Simulation summary

β-cobalt tetraborate, spin polarisation off / GGA-PBEsol / V/N 7.2 Å³/atom
MgCu2TiSe4 [I-4] / HSE / V/N 23.1 Å³/atom
In2SnGeGa2S6 [Amm2] / HSE / V/N 21.0 Å³/atom
HfZr2CoNi2Al3 [Amm2], +1% biaxial strain in the (001) plane / r2SCAN+SOC / V/N 15.8 Å³/atom
In$_2$AuNi$_3$ [P6/mmm, #191], (0001) plane strained biaxially by -1.6% / TPSS / V/N 16.3 Å³/atom
NaSnBr3 [P1], Cm order with 57% unlike pairs / rev-vdW-DF2 / V/N 32.0 Å³/atom
Y$_4$Te$_3$S$_4$ [C2/m, #12] / r²SCAN / V/N 27.9 Å³/atom
cubic SrSnO3 [Pm-3m], +1.5% biaxial strain in the (111) plane / r²SCAN / V/N 13.7 Å³/atom; vs experiment: unstrained SrSnO3 (Pnma): volume 13.07 Å³/atom (diffraction)
C$_{18}$H$_{10}$Cl$_2$O$_2$Se$_2$ [P-1, #2], at 1 gigapascals / rVV10 / V/N 10.7 Å³/atom
Bi$_2$CdO$_6$ [P-31m, #162], at 7.5 gigapascals / MACE-MPA-0 (machine-learned potential) / V/N 13.8 Å³/atom; vs experiment: Bi2CdO6 (P321) at ambient pressure: volume 13.93 Å³/atom (diffraction)
MoVP$_2$ [P-6m2, #187] / r²SCAN / V/N 13.9 Å³/atom
PtNi$_3$Rh$_4$Ge$_4$ [P-43m, #215] / r²SCAN / V/N 14.8 Å³/atom
ordered AgBS$_{0.5}$Se$_{1.5}$ [C2, #5], C2 ordered phase, 50% dissimilar pairs / r²SCAN / V/N 18.3 Å³/atom
IrCo3Ni [Imm2], +1% biaxial strain in the (010) plane / r²SCAN / V/N 11.6 Å³/atom
BiZn$_4$As$_2$ [P1, #1] / PET-OMat-S (machine-learned potential) / V/N 21.8 Å³/atom
NiCuSn8 [C222] / r²SCAN / V/N 23.4 Å³/atom
NiPtGeSi [P4mm, #99] / r2SCAN+rVV10 / V/N 13.8 Å³/atom
AlWO$_4$ [Immm, #71], at 10 gigapascals / r²SCAN (remark: doubtful: the cells may differ in a second way, such as a distortion that only some of them made, so their differences needn't come from the stated change) / V/N 9.7 Å³/atom; vs experiment: AlWO4 (C2/m) at ambient pressure: volume 9.78 Å³/atom (diffraction)
CeSb$_5$ [C2/m, #12] / BEEF-vdW / V/N 28.9 Å³/atom
Sn$_4$CuAuPd$_2$ [P-3m1, #164] / mBEEF / V/N 19.9 Å³/atom
Al$_4$PtNiCo$_4$Ir$_2$Ti$_4$ [I-42m, #121], uniaxial strain ε = -2% along [001] / GGA-PBEsol / V/N 12.9 Å³/atom
AlAg$_2$NaF$_6$ [Fm-3m, #225] / PET-OMat-S (machine-learned potential) / V/N 13.1 Å³/atom
Mg$_6$Te$_5$Se [C2/m, #12], uniaxial strain ε = -1.2% along [010] / WC / V/N 25.2 Å³/atom
GaIn$_5$P$_4$Sb$_2$ [Pmm2, #25], (010) plane strained biaxially by -1.6% / GGA-PBEsol / V/N 26.7 Å³/atom
Sr2Ca2Sb2Te [I4/mmm] / r2SCAN+rVV10 / V/N 38.5 Å³/atom
Ni$_3$Pd$_2$Co$_2$ [Cm, #8] / EAM (force field) / V/N 12.3 Å³/atom
RuBiO$_3$ [Pm-3m, #221] / revTPSS / V/N 12.3 Å³/atom
AlAu$_7$ [I4/mmm, #139] / GGA-PBEsol / V/N 16.9 Å³/atom
C$_6$Cl$_4$O$_2$ [P2$_1$/c, #14], (001) plane strained biaxially by +3% / rVV10 / V/N 16.8 Å³/atom; vs experiment: unstrained C6Cl4O2 (P21/c): volume 16.71 Å³/atom (123 K, diffraction)
ordered BaSe$_{0.5}$Te$_{0.5}$ [P4/nmm, #129] / MACE-MPA-0 (machine-learned potential) / V/N 47.7 Å³/atom
FePS [P2$_1$/c, #14] / DFT-LDA / V/N 12.5 Å³/atom
Y3CuSnSe7 [P63] / r²SCAN / V/N 24.5 Å³/atom